1. LaIr2Si2 (space group P4/nmm), +2% uniaxial strain along [001]: PBEsol lattice constant a 4.148 Å, lattice constant c 10.12 Å, density 11.06 g/cm³, mean distance to the nearest neighbour 2.585 Å, shortest distance from La to its first shell of neighbours 3.162 Å, longest distance from La to its first shell of neighbours 3.317 Å [experimental value: unstrained LaIr2Si2 (P4/nmm): a = 4.187, c = 9.938 Å (powder XRD)]